TaS2, isolated sheet
functional: r2SCAN
density of states within about 0.2 eV of the Fermi energy: 0.737 states/eV per atom

AlFeMnAs (P21, #4), +2% uniaxial strain along [100]
functional: LDA
density of states within about 0.2 eV of the Fermi energy: 0.826 states/eV per atom
spin polarisation near the Fermi level: -35.18 %
maximum site-projected spin moment: 1.830 μ_B

NiAgO2 (Cmcm, #63)
functional: PBE
mass density: 7.062 g/cm³
mean distance to the closest neighbouring atom: 1.986 Å
a-axis length: 2.976 Å
lattice parameter b: 5.076 Å
unit-cell edge length c: 12.36 Å
average Ni-site bond length (6 nearest neighbors): 1.963 Å

K3ClBr2 (P-6m2, #187), P-6m2 order with 19% unlike pairs
functional: PBEsol
volume: 33.7 Å^3/atom

Cu (Fm-3m)
functional: r2SCAN
incompressibility: 162 GPa
measured: bulk modulus 137 GPa (300 K)

Ni2PtFe (Pmma, #51), +1.2% uniaxial strain along [100]
functional: RPBE
calculated energy gap: 0.00 eV

ZnZr2 (I4/mmm, #139)
functional: PET-MAD-S 1.6 (machine-learned potential)
elastic modulus C44: 72.53 GPa
Poisson's ratio from the Hill-averaged bulk and shear moduli: 0.342
speed of sound (longitudinal, polycrystalline): 4.473 km/s
transverse sound velocity vt of the polycrystalline aggregate: 2.192 km/s
Debye temperature derived from elastic moduli: 268.3 K

ordered Cd0.5Zn0.5Ga2O4 (F-43m, #216)
functional: optB88-vdW
formation energy from the elements: -1.92 eV/atom

ZnHgCdTe3 (Imm2, #44), -3% biaxial strain in the (001) plane
functional: r2SCAN
hole effective mass (harmonic mean over directions): 0.132 m₀
strain energy Es: 9.583 meV per atom
average in-plane normal stress (+ tensile, − compressive): -1.552 GPa

TiCsSSe (Pmm2, #25)
functional: SevenNet-0 (machine-learned potential)
lowest ω_opt(Γ) (< 0 if imaginary): 45.02 cm^-1

ordered MgGe0.5Si0.5N2 (P21, #4)
functional: PBEsol
average Mg-site bond length (4 nearest neighbors): 2.090 Å

AlAuMn2 (Pmmm, #47), +1.5% biaxial strain in the (001) plane
functional: PET-OMat-S (machine-learned potential)
volume: 15.1 Å^3/atom

beta-tin Ge (I41/amd, #141)
functional: GFN1-xTB (tight binding)
incompressibility: 100 GPa
measured: Ge (diamond, Fd-3m): bulk modulus 77.2 GPa (298 K)

Sc2O3 (R-3c, #167)
functional: r2SCAN
remark: doubtful
hole effective mass (harmonic mean over directions): 1.369 m₀

PbSnO2 (P4mm, #99), -4.5% biaxial strain in the (001) plane, other dimensions held
functional: r²SCAN+rVV10
strain energy Es: 51.01 meV per atom
average in-plane normal stress (+ tensile, − compressive): -10.69 GPa

SnCr3O8 (C2/m, #12), +1.5% biaxial strain in the (001) plane
functional: LDA
density of states within about 0.4 eV of the Fermi energy: 0.341 states/eV per atom
maximum site-projected spin moment: 1.976 μ_B
strain energy Es: 3.751 meV per atom
average in-plane normal stress (+ tensile, − compressive): 4.372 GPa

hexagonal diamond Si (P63/mmc, #194)
functional: HSE06
calculated energy gap: 1.31 eV
measured: band gap 1.2 eV (4-layer polytype, optical transmission)

NiRuSi2 (P4/mmm, #123)
functional: r2SCAN
remark: without LO-TO splitting
ω_max(Γ): 455 cm^-1

AlB5N5P (P3m1, #156)
functional: LDA
density of states within about 0.4 eV of the Fermi energy: 0.267 states/eV per atom

Ni2AuCoGe4 (Pm, #6)
functional: PBEsol
formation energy from the elements: -0.24 eV/atom

paraelectric TaLiO3
functional: HSE03
calculated lowest direct band-gap energy E_dir: 4.573 eV
measured: TaLiO3 (R3c): smallest direct gap 4.9 eV (298 K)

AlCdInO4 (R3m), at 7.5 GPa
functional: r2SCAN
electron effective mass m*: 0.28 m₀

M'-TaYO4 (P2/c, #13)
functional: MS2
remark: doubtful: it includes the strain energy of another functional's geometry
E − E(P-4m2): -225.9 meV per atom

FePbCaSrO6 (F-43m, #216)
functional: MS2
remark: doubtful
density of states within about 0.2 eV of the Fermi energy: 0.101 states/eV per atom
spin polarisation near the Fermi level: -15.65 %